DFT results

Experimentally, unstrained HgF2 (Fm-3m) has a volume of 14.17 Å³/atom (diffraction). Calculations on orthorhombic mercury difluoride (Pnma) (uniaxial strain ε = +3% along [100]) with HSE yield a volume of 14 Å^3/atom.

In experiments on unstrained CoSn2 (I4/mcm), the volume is 18.42 Å³/atom (diffraction). With DFT-LDA, we obtain for tetragonal cobalt distannide (I4/mcm) (uniaxial strain ε = +2.4% along [100]) a volume of 18 Å^3/atom.

Calculations on orthorhombic LaCo2Ga5 (Immm) with SevenNet-l3i5 (machine-learned potential) yield a volume of 17 Å^3/atom.

Calculations on monoclinic CaGe4O9 (C2) ((010)-plane biaxial strain: +1%) with MACE-MPA-0 (machine-learned potential) yield a volume of 13 Å^3/atom.

Calculations on orthorhombic Pb4SSe2Te (Cmmm) with GGA-PBEsol yield a volume of 29 Å^3/atom.

Calculations on tetragonal WPd3 (I4/mmm) (uniaxial strain ε = +1% along [110]) with HSE yield a volume of 15 Å^3/atom.

Calculations on monoclinic Sr3CaSiGeO8 (C2) with HSE yield a volume of 15 Å^3/atom.

With PET-OMAD-S (machine-learned potential), we obtain for Li3Te2 (P-3m1) a volume of 23 Å^3/atom.

Calculations on Pb3Zn3Se5Te (P3m1) with r²SCAN yield a volume of 31 Å^3/atom.

Calculations on monoclinic YBiO4 (C2/c) with r²SCAN yield a volume of 13 Å^3/atom.

Calculations on Ga2S5 (C2/m) with MACE-MPA-0+D3(BJ) (machine-learned potential) yield a volume of 22 Å^3/atom.

With MACE-MPA-0+D3(BJ) (machine-learned potential), we obtain for trigonal LaPbSbO6 (P312) (under 5 GPa pressure) a volume of 14 Å^3/atom.

With DFT-LDA, we obtain for cubic magnesium fluorozirconate (Fm-3m) a volume of 15 Å^3/atom.

With GGA-PBEsol, we obtain for NiAu4Ag (P4/mmm) a volume of 16 Å^3/atom.

Calculations on rhombohedral Pb4HgSe2Te3 (R3m) with r²SCAN+rVV10 yield a volume of 31 Å^3/atom.

With r²SCAN+D3(BJ)-ATM, we obtain for rhombohedral ordered Ba0.5Sr0.5Te (R-3m) a volume of 40 Å^3/atom.